DFT results

When PdNiAc₂O₆ (C2/m) is calculated with r2SCAN+U, the magnetization M is 0.00 Bohr magnetons per atom. We ran r2SCAN+rVV10 on BaIn4Te3 (I4/mcm) and found that its mean atomic volume is 33.0 Å³ per atom. We ran GGA-PBE on MoWNaO₆ (F4̄3m) and found that its shear elastic modulus is 116 GPa and its E-modulus is 294 GPa. Experimentally, MnFe2O4 (Fd-3m) has a formation enthalpy of -1226.3 kJ/mol (298 K). When MnFe2O4 (Imma) is calculated with r2SCAN+U, the heat of formation is -1.78 eV per atom. We ran r²SCAN on Cr₃Ti₂HfGe₃ (P2₁/c) and found that its mean atomic volume is 15.7 Å³ per atom. When CsAu3S2 (P-3m1) (gap: HSE06, wavelength: 1550, thickness: 500) is calculated with an independent-particle absorption spectrum (r2SCAN+rVV10, shifted to HSE06's gap), the calculated optical absorption edge minus bandgap is 0.09 eV, the real refractive index (1550 nm) is 2.46 and the birefringence (λ = 1550 nm) is 0.237. In the lab, In2ZnSe4 (I-4) shows a volume of 26.60 Å³/atom (diffraction). When defect stannite In₂ZnSe₄ is calculated with r²SCAN, the mean atomic volume is 27.6 Å³ per atom. When Gd4B3C4 (P2/m) is calculated with r²SCAN, the heat of formation is -0.52 eV per atom.